## Ga2O3(100) surface (No. 60), film thickness 14.7 Å
r²SCAN results
E_surf: 1.35 J/m²

## Bi8Pd3Pt(0001) surface (No. 148), film thickness 11.7 Å
PET-OMAD-S (machine-learned potential) results
E_surf: 0.71 J/m²

## F8Sn2Zr (No. 12), 2D sheet, 1L
HISS results
calculated band gap: 6.25 eV

## ordered GaTe0.375Se0.625 (No. 8)
r²SCAN-L results
remark: doubtful: it includes the strain energy of another functional's geometry
formation enthalpy: -0.55 eV/atom

## Ca2I6Mn (No. 162)
PBEsol+DMFT results
maximum PM-phase persistent d-shell moment: 4.875 μB
largest instantaneous d-electron local moment: 4.888 μB

## Hf6ZrC3N4 (C2/m), neutral C vacancy (site 1 of 2), 42-atom cell
r²SCAN results
mean radial displacement of the defect's first coordination shell (positive outward): 0.095 angstrom
max. displacement of host atoms: 0.109 angstrom

## Cl2H2MnO(100) surface (No. 62), film thickness 8.9 Å
N12 results
remark: doubtful: it includes the strain energy of another functional's geometry
E_surf: 0.13 J/m²

## Ru3Ga2Al, (010) film, about 13 Å thick ({110} on the underlying cubic axes), with Ge for the outermost Ga
vdW-DF3-opt1 results
work function φ: 4.91 eV

## FeNb2V3 (No. 166)
r²SCAN results
average DOS within approximately ±0.4 eV of the Fermi level: 0.951 states/eV per atom

## Ti2WRh (P4/mmm)
GGA-PBEsol results
formation enthalpy: -0.47 eV/atom

## BrO2U (No. 63), 2D sheet, 1L
LDA+U+SOC results
remark: doubtful
VBM depth below vacuum: 7.57 eV

## rock salt GaP(001) surface, film thickness 12.7 Å
r²SCAN results
E_surf: 0.45 J/m²
measured: GaP (F-43m): surface energy 0.94 J/m² ((110) face, fracture energy, fracture experiments)

## BInNiRh2 (No. 10), Se_B, 1 of 6 replaced
EV93 results
average DOS within approximately ±0.4 eV of the Fermi level: 0.500 states/eV per atom

## AlN (Fm-3m), Cr substituting for Al, 1 in 27
GGA-PBEsol results
substitutional energy: 1.90 eV

## double perovskite Ba2CdO6Re
r²SCAN results
average DOS within approximately ±0.4 eV of the Fermi level: 0.356 states/eV per atom
spin polarization near the Fermi level: 91.61 %
largest atomic spin magnetic moment: 0.553 μB

## HfPtS4 (No. 12), 2D sheet, layer count 2
HSE06+D3(BJ) results
VBM depth below vacuum: 6.72 eV

## H2PdRb2(001) surface (No. 139), film thickness 6.3 Å
HISS results
remark: doubtful: it includes the strain energy of another functional's geometry
E_surf: 0.10 J/m²

## CuF6NiTl2 (No. 123)
PBEsol+DMFT results
remark: not the ground state
maximum PM-phase persistent d-shell moment: 1.924 μB
largest instantaneous d-electron local moment: 1.943 μB

## c-In2O3, Ag_In (site 1 of 2), 1 of 16 replaced
SCAN+rVV10 results
M_tot per cell: 2 μB
largest atomic spin magnetic moment: 0.747 μB

## ilmenite-type CaO3Sn
HSE results
calculated largest energy gap near the Fermi level: 4.747 eV
calculated occupied-unoccupied gap: 4.747 eV
measured: band gap 4.4 eV (powder, optical absorption)

## CaCu2Al (P63/mmc)
r²SCAN results
a: 4.221 angstrom
lattice constant c: 9.952 angstrom
calculated density: 4.199 g/cc
average nearest-neighbor distance ⟨d_NN⟩: 2.564 angstrom
minimum interatomic distance: 2.465 angstrom

## YB4 (P4/mbm), Lu substituting for Y, 1 in 8
r²SCAN results
a: 7.092 angstrom
lattice constant c: 4.011 angstrom
average distance from the dopant site to its 18 nearest neighbors: 2.806 angstrom
relative change in volume per atom: -0.471 %

## Mg14NiSn (No. 187)
AM05 results
average DOS within approximately ±0.4 eV of the Fermi level: 0.384 states/eV per atom

## FePd2Ni5 (I4/mmm), neutral Pd vacancy, 32-atom cell
r²SCAN results
mean radial displacement of the defect's first coordination shell (positive outward): -0.053 angstrom
max. displacement of host atoms: 0.146 angstrom

## Ca2MgRh3(10-10) surface (No. 194), film thickness 9.5 Å
BLYP results
remark: doubtful: it includes the strain energy of another functional's geometry
E_surf: 1.00 J/m²

## ordered In0.25Al0.75P0.5Sb0.5 (No. 160), Sn_Sb (next to 4 Al), 1 of 8 replaced
MGGAC results
remark: doubtful: the moment doesn't fit the electron count, so bands are partly filled on this k-mesh
M_tot per cell: 0.556 μB
largest atomic spin magnetic moment: 0.158 μB

## Zr3GeN (Cmcm), Sc substituting for Zr (14-fold site), 1 in 18
r²SCAN results
substitutional energy: 0.14 eV

## Pd3Cu (Pm-3m), Ni substituting for Cu, 1 in 8
r²SCAN results
remark: doubtful
average DOS within approximately ±0.4 eV of the Fermi level: 1.143 states/eV per atom

## TaNbFe2Co2Ga2 (P-4m2)
GGA-PBEsol results
average DOS within approximately ±0.4 eV of the Fermi level: 0.632 states/eV per atom
spin polarization near the Fermi level: 49.95 %
largest atomic spin magnetic moment: 0.566 μB
magnetocrystalline anisotropy energy (positive for an easy axis): 0.000 meV per atom
K_u: -0.003 MJ/m³
orbital moment of the most magnetic element: 0.000 μB

## L10 FeNi (No. 123)
WC results
average DOS within approximately ±0.2 eV of the Fermi level: 0.605 states/eV per atom
mean magnitude of the group velocity on the Fermi surface: 4.720 10⁵ m/s
spin polarization near the Fermi level: -42.29 %
largest atomic spin magnetic moment: 2.589 μB
measured: Fe0.5Ni0.5 (alloy, Fm-3m): ordered moment 2.54 μB (single crystal, for Fe, 300 K, disordered, neutron scattering)

## Ba4Ga5InSr (No. 187), Al_Ga (3-fold site), 1 of 20 replaced
r²SCAN results
average DOS within approximately ±0.4 eV of the Fermi level: 0.557 states/eV per atom

## AgInLaSr(110) surface (No. 216), film thickness 11.0 Å
GGA-PBEsol results
average DOS within approximately ±0.2 eV of the Fermi level: 0.743 states/eV per atom